Within r2SCAN, NaCd2InSe3S [Cm] is found to have an average distance from the In site to its 4 nearest neighbors of 2.563 Å.
Within PBEsol, HfZr2TiO8 [Cmmm] is found to have a volume of 12.0 Å³ per atom.
Within SevenNet-l3i5 (machine-learned potential), Ti2InS [R3m] is found to have a bulk modulus K of 84 GPa.
hexagonal ZrO (+1.6% uniaxial strain along [1-100]) was studied in HSE06, where its volume equals 12.8 Å³ per atom. In the lab, unstrained ZrO (Fm-3m) shows a volume of 12.33 Å³/atom (diffraction).
LiNaNb2Se6 [Pmm2] was studied in r2SCAN, where its average DOS within approximately ±0.2 eV of the Fermi level equals 0.131 states/eV per atom.
Within r2SCAN+D3(BJ), AsSeBr [P2_1/m] is found to have a reciprocal of the direction-averaged inverse hole effective mass of 1.142 mₑ.
Cs2SnH6 [P-3m1] was studied in MACE-MPA-0 (machine-learned potential), where its elastic modulus C44 equals 4.24 GPa, its ν_VRH equals 0.328, its polycrystalline longitudinal elastic wave velocity v_l equals 2.451 km/s, its polycrystalline transverse sound velocity equals 1.239 km/s and its Debye characteristic temperature from elastic data equals 153.2 K.
Within AM05, YAu2Al [Fm-3m] (remark: doubtful) is found to have a ⟨v_F⟩ of 7.850 10⁵ m/s.
Within r2SCAN, stannite-type Cu2ZnSnS4 (remark: without LO-TO splitting) is found to have a top zone-centre optical mode of 349 cm-1. In the lab, Cu2ZnSnS4 (I-4) shows a highest zone-centre phonon of 352 cm⁻¹ (single crystal, polarised Raman scattering).
wurtzite CdSe [P63mc] was studied in optB88-vdW, where its calculated VBM–CBM gap equals 0.54 eV. Experiment gives CdSe (P63mc) a band gap of 1.73 eV (wurtzite, at Γ).
As2SiO5 [Cmc2_1] was studied in PBEsol (remark: without LO-TO splitting), where its top zone-centre optical mode equals 1083 cm-1.
Within WC, BeMg3S4 [Cm] (remark: doubtful: it includes the strain energy of another functional's geometry) is found to have an E_form of -1.30 eV/atom.
Within HSE06, BaCo2Ge2 [I4/mmm] is found to have a frequency of the lowest Γ-point optical mode (negative values denote imaginary frequencies) of 103.8 cm-1.
CaHgBr2 [R-3m] was studied in HSE06 (remark: without LO-TO splitting), where its top zone-centre optical mode equals 234 cm-1.
Within PBEsol, AlBN2 [R3m] (at 1.5 GPa) is found to have a volume of 8.2 Å³ per atom.
Within optB86b-vdW, InAuCu2Sn8 [I4/mmm] is found to have an average DOS within approximately ±0.4 eV of the Fermi level of 0.445 states/eV per atom.
Al2Te3Se2 [Cm] was studied in PBEsol, where its E_form equals -0.34 eV/atom.
MgCdZn2S4 [I-4] was studied in r2SCAN, where its effective mass of electrons equals 0.21 mₑ.
Zn3S2Te [P3m1] (-1.5% biaxial strain in the (0001) plane) was studied in Stillinger-Weber (force field), where its volume equals 22.6 Å³ per atom.
Within PET-MAD-S 1.6 (machine-learned potential), RbSnScF6 [P1] (remark: doubtful) is found to have a frequency of the lowest Γ-point optical mode (negative values denote imaginary frequencies) of 50.63 cm-1.
Within PBEsol, Nb8Ag [I4/mmm] (+1% biaxial strain in the (001) plane) is found to have a frequency of the lowest Γ-point optical mode (negative values denote imaginary frequencies) of 100.0 cm-1.
Within HSE06, Fe3Ni [P6_3/mmc] (remark: not the ground state; doubtful: the run may have ended in a false, metastable or unconverged electronic or spin state) is found to have a frequency of the lowest Γ-point optical mode (negative values denote imaginary frequencies) of -624.5 cm-1.
Within PBEsol, Rb2ZnGeS4 [I-42m] is found to have an E_form of -0.89 eV/atom.
Within LDA, Rh2ZnSi [P4/mmm] is found to have an average DOS within approximately ±0.2 eV of the Fermi level of 0.365 states/eV per atom and a ⟨v_F⟩ of 5.054 10⁵ m/s.